DFT results

When rhombohedral Sb2Te3 (R-3m) is calculated with r2SCAN+D4, the G-modulus is 19 GPa and the elastic modulus (E) is 46 GPa. Measurements on it find a shear modulus of 18 GPa (polycrystal, 300 K, resonant ultrasound) and a Young's modulus of 45 GPa (polycrystal, 300 K, resonant ultrasound).